First-principles data

With r2SCAN meta-GGA, we obtain for spinel CdAl2O4 (Fd-3m) (+3% shear strain between [110] and [001]) (remark: without LO-TO splitting) a highest phonon wavenumber at q = 0 (without LO–TO splitting) of 790 cm-1.
Calculations on Al3 Cu2 Sc2 Zn1 Zr1 (No. 38) with DFT (PBEsol) (remark: without LO-TO splitting) yield a highest phonon wavenumber at q = 0 (without LO–TO splitting) of 321 cm-1.
With rVV10, we obtain for I6 Mg1 Pb2 (No. 162) (remark: without LO-TO splitting) a highest phonon wavenumber at q = 0 (without LO–TO splitting) of 175 cm-1.
With PET-OMAD-S+D3(BJ) (machine-learned potential), we obtain for Ga4 N5 Y1 (No. 87) (remark: without LO-TO splitting) a highest phonon wavenumber at q = 0 (without LO–TO splitting) of 667 cm-1.
With r2SCAN meta-GGA, we obtain for Ba2 Cd1 S4 Sr1 (No. 65) (remark: without LO-TO splitting) a highest phonon wavenumber at q = 0 (without LO–TO splitting) of 267 cm-1.
Calculations on ZrAgGe2 (P4/nmm) with SevenNet-l3i5 (machine-learned potential) (remark: without LO-TO splitting) yield a highest phonon wavenumber at q = 0 (without LO–TO splitting) of 211 cm-1.
With r2SCAN meta-GGA, we obtain for Al2Ga3P4Sb (R3m) (remark: without LO-TO splitting) a highest phonon wavenumber at q = 0 (without LO–TO splitting) of 448 cm-1.
With r2SCAN+D3(BJ), we obtain for VN2S6 (R3) (+2.25% biaxial strain in the (0001) plane) (remark: without LO-TO splitting) a highest phonon wavenumber at q = 0 (without LO–TO splitting) of 741 cm-1.
Calculations on Ga2 La1 Y1 (No. 123) with HISS (remark: without LO-TO splitting) yield a highest phonon wavenumber at q = 0 (without LO–TO splitting) of 159 cm-1.
Calculations on InAl2As3 (Imm2) (-3.6% biaxial strain in the (001) plane) with r2SCAN meta-GGA (remark: without LO-TO splitting) yield a highest phonon wavenumber at q = 0 (without LO–TO splitting) of 378 cm-1.
With PET-OMAD-S (machine-learned potential), we obtain for B2AsSb (R3m) (remark: without LO-TO splitting) a highest phonon wavenumber at q = 0 (without LO–TO splitting) of 664 cm-1.
Experiment gives unstrained C1 N1 (Pbca) a highest zone-centre phonon of 2340 cm⁻¹ (20 K, Raman spectroscopy). With DFT (PBEsol), we obtain for C1 N1 (No. 58) (-1% uniaxial deformation along [010]) (remark: without LO-TO splitting) a highest phonon wavenumber at q = 0 (without LO–TO splitting) of 1333 cm-1.